{"compound": "CeCuGe2Pt", "space_group": "P4/nmm", "method": "r²SCAN+rVV10", "remark": "the magnetic order is undecided", "maximum on-site magnetic moment [Bohr magnetons]": 0.88, "magnetization [T]": 0.00, "absolute spin polarisation at the Fermi level [%]": 0.00}
{"compound": "Ir3O8Rb2", "space_group": "C2/m", "method": "r²SCAN", "maximum on-site magnetic moment [Bohr magnetons]": 0.53, "magnetization [T]": 0.00}
{"compound": "Rb2LiFeF6", "space_group": "Fm-3m", "method": "r²SCAN+U", "maximum on-site magnetic moment [Bohr magnetons]": 4.09, "magnetization [T]": 0.00, "energy gain of the FM state over the most stable alternative spin configuration [meV per magnetic atom]": -1}
{"compound": "Cr3Fe3Li4O16Sb2", "space_group": "Cm", "method": "r²SCAN+U", "remark": "the magnetic order is undecided", "maximum on-site magnetic moment [Bohr magnetons]": 3.94, "magnetization [T]": 0.32, "energy gain of the FM state over the most stable alternative spin configuration [meV per magnetic atom]": -37}
{"compound": "SrUF6", "space_group": "Fm-3m", "method": "r²SCAN+rVV10", "remark": "the magnetic order is undecided", "maximum on-site magnetic moment [Bohr magnetons]": 1.66, "magnetization [T]": 0.12, "energy gain of the FM state over the most stable alternative spin configuration [meV per magnetic atom]": 0.0}
{"compound": "Fe3Ga4V9", "space_group": "P-43m", "method": "r²SCAN", "maximum on-site magnetic moment [Bohr magnetons]": 1.92, "magnetization [T]": 0.49, "absolute spin polarisation at the Fermi level [%]": 21}
{"compound": "Ba5Bi3O", "space_group": "I4/mcm", "method": "r²SCAN", "maximum on-site magnetic moment [Bohr magnetons]": 0.22, "magnetization [T]": 0.00, "energy gain of the FM state over the most stable alternative spin configuration [meV per magnetic atom]": -6}
{"compound": "AlCo3Fe2", "space_group": "P-3m1", "method": "r²SCAN", "maximum on-site magnetic moment [Bohr magnetons]": 3.00, "magnetization [T]": 1.70, "absolute spin polarisation at the Fermi level [%]": 100, "energy gain of the FM state over the most stable alternative spin configuration [meV per magnetic atom]": 141}
{"compound": "Mn3WO6", "space_group": "R3", "method": "r²SCAN+U", "maximum on-site magnetic moment [Bohr magnetons]": 4.19, "magnetization [T]": 0.51, "energy gain of the FM state over the most stable alternative spin configuration [meV per magnetic atom]": -33, "measured": "ordered moment 4.4 μB (Ni3TeO6-type, for Mn, 5 K, neutron powder diffraction)"}
{"compound": "C14 ScFe2", "space_group": "P63/mmc", "method": "r²SCAN", "maximum on-site magnetic moment [Bohr magnetons]": 2.49, "magnetization [T]": 0.91, "absolute spin polarisation at the Fermi level [%]": 50, "energy gain of the FM state over the most stable alternative spin configuration [meV per magnetic atom]": 102, "measured": "net moment 0.967 μB/atom (at 4.2 K, by magnetometry)"}
{"compound": "MoNb3Se8", "space_group": "P6_3/mmc", "method": "r²SCAN+rVV10", "remark": "the magnetic order is undecided", "maximum on-site magnetic moment [Bohr magnetons]": 0.31, "magnetization [T]": 0.00, "absolute spin polarisation at the Fermi level [%]": 0.00, "energy gain of the FM state over the most stable alternative spin configuration [meV per magnetic atom]": -1}
{"compound": "LaO6RuSrZn", "space_group": "Pc", "method": "r²SCAN", "maximum on-site magnetic moment [Bohr magnetons]": 1.55, "magnetization [T]": 0.00, "energy gain of the FM state over the most stable alternative spin configuration [meV per magnetic atom]": -17}